Simulation summary

MACE-MPA-0 (machine-learned potential) run on Al3ZnCa3Ge2 in No. 189 finished: bulk modulus = 52 GPa
DFT-PBEsol run on Zr2ZnO in Cmcm finished: bulk modulus = 152 GPa
DFT-PBEsol run on RuZnCd5 in Immm finished: bulk modulus = 94 GPa
MACE-MPA-0 (machine-learned potential) run on Pt2MgSi2 in No. 12 finished: bulk modulus = 145 GPa
vdW-DF2 run on NiCo2W3Ti6 in No. 65 (remark: doubtful: the cells may be in different spin or electronic states, so their differences needn't come from the stated change) finished: bulk modulus = 159 GPa
DFT-PBEsol run on SnRhY2 in No. 11 finished: bulk modulus = 78 GPa
DFT-PBEsol run on Al2Li2SeTe3 in No. 5 finished: bulk modulus = 32 GPa
MACE-MPA-0 (machine-learned potential) run on ZrW2Mo3N6 in P312 finished: bulk modulus = 371 GPa
PET-OMat-S (machine-learned potential) run on LaRh2Si2N in I4/mmm finished: bulk modulus = 158 GPa
PET-OMat-S (machine-learned potential) run on Pd2PtHf in No. 139 finished: bulk modulus = 186 GPa
DFT-PBEsol run on Pd3V in No. 194 finished: bulk modulus = 215 GPa [measured: Pd3V (I4/mmm): bulk modulus 180.3 GPa (ultrasonic sound velocities at 10 MHz)]
DFT-r2SCAN run on CdZnSi2As4 in I-4 finished: bulk modulus = 72 GPa
DFT-PBEsol run on InAl7Pt6Si in No. 1 finished: bulk modulus = 164 GPa
DFT-r2SCAN run on TiHfAs in No. 139 finished: bulk modulus = 152 GPa
PET-OMat-S (machine-learned potential) run on HfZr5AlAs2 in Amm2 finished: bulk modulus = 115 GPa
DFT-PBEsol run on Sn3Ba in No. 139 finished: bulk modulus = 41 GPa
EAM (force field) run on Au3AgPt4W4 in No. 107 (remark: doubtful: it relaxed to a cell whose proportions differ from the given one's by over 8%) finished: bulk modulus = 155 GPa
DFT-PBEsol run on Zn2LiCu2Au4 in No. 12 finished: bulk modulus = 134 GPa
MACE-MPA-0 (machine-learned potential) run on AlAg5Co2 in No. 99 finished: bulk modulus = 102 GPa
PET-OMat-S (machine-learned potential) run on ZnRh2Ba in No. 166 finished: bulk modulus = 64 GPa
SevenNet-0 (machine-learned potential) run on InBi3Sn2Se8 in No. 12 finished: bulk modulus = 20 GPa
MACE-MPA-0+D3(BJ) (machine-learned potential) run on BiSb3Ge2O10 in No. 1 finished: bulk modulus = 52 GPa
DFT-PBEsol run on Al2PtBa in No. 160 finished: bulk modulus = 62 GPa
SevenNet-l3i5+D3(BJ) (machine-learned potential) run on Ag2PdF5 in No. 15 finished: bulk modulus = 62 GPa